tetrataenite (FeNi) by DFT-r2SCAN → magnetic moment per atom 1.7 μB per atom; vs experiment: Fe0.5Ni0.5 (alloy, Fm-3m): saturation moment per atom 1.69 μB (experimental value quoted from Swartzendruber et al.)
Cs2MnF2Cl4(100) slab in #139, t_film = 6.9 Å by r²SCAN+rVV10 → largest atomic spin magnetic moment 2.659 μ_B
La3ScZn4 in #123 by DFT-r2SCAN → length of lattice vector a 3.580 Å, c-axis lattice parameter 15.10 Å
Y7Pd2S2(010) slab in #44, t_film = 22.3 Å by DFT-PBEsol → calculated Eg 0.0 eV
RuSn in Pm-3m, (110) surface, 4.5 Å film by DFT-HSE06 → workfunction 4.5 eV
ordered Cd0.8Zn0.2S(11-20) slab in #160, t_film = 4.0 Å by DFT-HSE06 → calculated smallest direct gap 3.185 eV
Nb5Pt3O in P63/mcm, neutral O vacancy, 36-atom cell by DFT-r2SCAN → density of states within about 0.4 eV of the Fermi energy 0.692 states/eV per atom
Tl4C2Se5S in #1 by PET-OMat-S (machine-learned potential) (remark: doubtful: it relaxed to a cell whose proportions differ from the given one's by over 8%) → Debye temperature derived from elastic moduli 73.36 K
ScNiAl5 in #123 by MS-PBEl → density of states within about 0.4 eV of the Fermi energy 0.306 states/eV per atom
Pd8AuIn2 in #12 by r²SCAN-L (remark: doubtful: it includes the strain energy of another functional's geometry) → ΔHf -0.3 eV/atom
U2N2Te(101) slab in #139, t_film = 11.0 Å by DFT-HSE06 → IP 2.9 eV
TaNbO5 in #9, neutral vacancy on the O sublattice (site 5 of 5), 28 atoms per supercell, pure elements as reference by DFT-r2SCAN → defect formation energy 4.9 eV
GeSi5 in #187 by DFT-HSE06 → calculated widest gap in the density of states around EF 0.917 eV, calculated HOMO-LUMO gap 0.917 eV
Ag2Cu7 in I4/mmm, (101) surface, 10.9 Å film by DFT-r2SCAN → density of states within about 0.2 eV of the Fermi energy 0.287 states/eV per atom
ordered ZnTe0.6Se0.4 in #5 by Stillinger-Weber (force field) → Debye temperature derived from elastic moduli 260.9 K
Mg3Ru2Ga3 in #189, neutral Ga-on-Mg antisite defect, supercell of 24 atoms by BLYP → density of states within about 0.4 eV of the Fermi energy 0.479 states/eV per atom
Fe5PtPdNi3(110) slab in #99, t_film = 7.3 Å by DFT-r2SCAN → calculated Eg 0.0 eV
Ba3FeSn2O9 in #164, neutral interstitial O, supercell of 30 atoms by SOGGA → density of states within about 0.4 eV of the Fermi energy 0.100 states/eV per atom, spin polarization around the Fermi energy 2.73 %, total magnetic moment per cell 7.999 μ_B, largest atomic spin magnetic moment 3.135 μ_B
BeZnTe2(010) slab in #26, t_film = 7.1 Å by r²SCAN+rVV10 → E_surf 0.5 J/m^2
CdGePAs(010) slab in #9, t_film = 4.1 Å by PBEsol+D3(BJ) → E_vac − E_CBM 4.4 eV
Cd2ZnS2Se in #146, neutral vacancy on the S sublattice (next to 2 Cd and 2 Zn), 48 atoms per supercell, pure elements as reference by MACE-MPA-0 (machine-learned potential) → defect formation energy 2.5 eV
Ba2RuAlO6 in #166, neutral vacancy on the Al sublattice (site 1 of 2), supercell of 40 atoms by PBEsol+DMFT (remark: not the ground state) → largest long-lived d-shell local moment in the paramagnetic state 2.292 μ_B, max. d-shell μ_inst 2.627 μ_B
K3AuSe2 in #167, neutral Se-on-Au antisite defect, supercell of 24 atoms by DFT-r2SCAN → calculated widest gap in the density of states around EF 2.466 eV, calculated HOMO-LUMO gap 0.000 eV
In2Ga2SSe3 in #6, neutral Se-on-S antisite defect (next to 3 Ga), supercell of 32 atoms by r²SCAN+D3(BJ) → mean outward relaxation of the nearest neighbours around the defect 0.044 Å, max. displacement of host atoms 0.050 Å